First-principles data

* As₄CaRh₆ (P6̄m2, hexagonal): DFT-r2SCAN mass per unit volume 9.31 g/cm^3, formation energy ΔEcp relative to the most competing phases 0 meV/atom, E_coh per atom 4.91 eV/atom, total DOS at the Fermi energy 0.47 per eV per atom
* KGaH2 (Cmcm): DFT-r2SCAN atomic volume 18.0 Å³/atom
* Cs₂PtXe (Fm3̄m, cubic): r2SCAN+rVV10 E_f -0.02 eV/atom
* Co₃NaO₆ (C2/m, monoclinic): r2SCAN+rVV10 shear modulus μ 45.8 GPa, Young's modulus E 116 GPa
* potassium tin iodide (Pnma, orthorhombic): DFT-r2SCAN shear modulus μ 6 GPa, Young's modulus E 17 GPa
* GeMnPt (P6₃/mmc, hexagonal): DFT-r2SCAN atomic volume 15.6 Å³/atom
* M-neodymium tantalate: DFT-r2SCAN E_f -3.50 eV/atom
* rubidium monofluorophosphate (Pnma, orthorhombic): DD-r2SCANH with spin-orbit coupling calculated band-gap energy 9.11 eV
* thallium antimony sulfide (R3̄m, rhombohedral): r2SCAN+rVV10 atomic volume 25.5 Å³/atom [experiment: TlSbS2 (P-1): volume = 26.66 Å³/atom (diffraction)]
* F₆Hg₂Rb (P4/m, tetragonal): r2SCANh E_f -1.77 eV/atom
* CrMnNaO₄ (Imma, orthorhombic): r2SCAN+U E_f -2.09 eV/atom
* Ca5Mn3O8 (F222): r2SCAN+rVV10 mass per unit volume 4.10 g/cm^3, formation energy ΔEcp relative to the most competing phases 32 meV/atom, E_coh per atom 5.51 eV/atom
* AsCuK₂ (Cmcm, orthorhombic): DFT-HSE06 calculated band-gap energy 1.88 eV
* ZrSiS (P4/nmm): DFT-PBE shear modulus μ 87.8 GPa, Young's modulus E 214 GPa
* InPd₂Ti₂ (P4₂/mnm, tetragonal): DFT-r2SCAN mass per unit volume 8.30 g/cm^3, formation energy ΔEcp relative to the most competing phases -8 meV/atom, E_coh per atom 4.54 eV/atom, total DOS at the Fermi energy 0.67 per eV per atom
* LiCoRhSb (P4/nmm): DFT-r2SCAN max. atomic moment 0.95 Bohr magnetons, μ_0M_s 0.14 T, absolute spin polarisation at the Fermi level 15 %, energy advantage of parallel spin alignment over the best alternative arrangement 5 meV per magnetic atom
* Ca₂F₁₂Ni₃ (R3̄, rhombohedral), element: Ni: PBEsol+U+V mean U_LR 7.36 eV, average metal–ligand intersite Hubbard V from linear response 1.11 eV, d-projected weight at the valence-band maximum (VBM) within PBEsol+U+V 24 %
* KMn₃O₆ (P2₁/m, monoclinic): DFT-r2SCAN mass per unit volume 3.57 g/cm^3, formation energy ΔEcp relative to the most competing phases 10 meV/atom, E_coh per atom 4.83 eV/atom
* GdPd₄Tl₃ (Im3̄m, cubic): DFT-PBE max. atomic moment 6.93 Bohr magnetons, μ_0M_s 0.51 T, absolute spin polarisation at the Fermi level 5 %, energy advantage of parallel spin alignment over the best alternative arrangement 0.0 meV per magnetic atom
* Nb2MoRh (P42/mmc): DFT-PBE E_f -0.17 eV/atom
* Mn4Pd9O26 (Pnnm): r2SCAN+U atomic volume 10.1 Å³/atom
* Ba₃Se₅Tl₄ (R3̄m, rhombohedral): r2SCAN+rVV10 atomic volume 34.9 Å³/atom
* lithium orthovanadate (P6₃mc, hexagonal): DFT-r2SCAN magnetic moment per atom 0.00 μB per atom
* CoGaNi₂Se₄ (P1, triclinic): DFT-r2SCAN mass per unit volume 5.61 g/cm^3, formation energy ΔEcp relative to the most competing phases 60 meV/atom, E_coh per atom 3.76 eV/atom, total DOS at the Fermi energy 0.22 per eV per atom